1. AlGa₂La₄ [R-3m]: r²SCAN+SOC mean atomic volume 29.6 Å³/atom
2. Mo3Ag2Cu3 [Amm2], on the lattice of Mo3Rh2Cu3: DFT-PBEsol mean nearest-neighbour distance 2.575 Å, average distance from the Ag site to its 12 nearest neighbors 2.696 Å
3. CoMnTa₄ [I422]: DFT-HSE06 mean atomic volume 15.5 Å³/atom
4. LiNbRhTl [F-43m]: DFT-PBEsol enthalpy of formation -0.19 eV/atom
5. ZnCdSi₂Sb₄ [I-4]: SevenNet-l3i5 (machine-learned potential) isotropic shear modulus μ (Hill approximation) 14.90 GPa, Young's modulus (Voigt–Reuss–Hill average) 39.74 GPa, c11 54.51 GPa, c12 33.54 GPa, c13 32.83 GPa, c33 51.85 GPa
6. Zn₃BeS₂Se₂ [Amm2]: EV93 ⟨ε_∞⟩ 5.704, mean long-wavelength refractive index 2.388
7. InLa₂Si₂ [Immm]: DFT-r2SCAN enthalpy of formation -0.71 eV/atom
8. WBaF₆ [Fm-3m], uniaxial strain ε = -1% along [001]: DFT-r2SCAN (remark: doubtful: the average over energy may be far from the value at the Fermi level itself, and can even change the other way) density of electronic states g(E) within roughly 0.2 eV on either side of the Fermi level 1.960 states/eV per atom
9. MgCu₂SiSe₂Te₂ [Fmm2]: DFT-PBEsol (remark: without LO-TO splitting) ω_max(Γ) 374 1/cm
10. ZnCdMg₂O₄ [Pmmm]: r²SCAN+rVV10 mean atomic volume 10.4 Å³/atom
11. Ga₄Ca₂SO₇ [R3m]: r²SCAN+D3(BJ)-ATM static dielectric constant ε_0 20.7
12. double perovskite ScBa₂SbO₆, (001) in-plane biaxial strain of +2.25%: DFT-HSE06 calculated E_g 4.97 eV [measured: unstrained ScBa2SbO6 (Fm-3m): band gap 4.2 eV (powder, diffuse reflectance)]